With HSE06, we obtain for cubic HfBa6O8 [Fm-3m, No. 225] a volume per atom of 20.6 A^3/atom. Calculations on tetragonal CuCo2Nb3 [P4/mmm, No. 123] with PBEsol yield a volume per atom of 13.9 A^3/atom. Calculations on orthorhombic IrRuLaAsP [C2221, No. 20] with r2SCAN+SOC yield a volume per atom of 18.7 A^3/atom. With PET-OMat-S (machine-learned potential), we obtain for Ag2GeS2Te [Cmc21] a volume per atom of 25.8 A^3/atom. Calculations on tetragonal Au2Zr [I4/mmm, No. 139] with MACE-MPA-0 (machine-learned potential) yield a volume per atom of 19.2 A^3/atom. Calculations on monoclinic Pt4Pd2Y2Si [C2/m, No. 12] with PET-MAD-S 1.6 (machine-learned potential) yield a volume per atom of 17.7 A^3/atom. Calculations on monoclinic Ga4PtIrSr2 [Pm, No. 6] with PET-OMat-S (machine-learned potential) yield a volume per atom of 22.0 A^3/atom. With r2SCAN, we obtain for hcp Ag [P63/mmc] a volume per atom of 17.4 A^3/atom. Experiment gives it a volume of 17.81 Å³/atom (diffraction).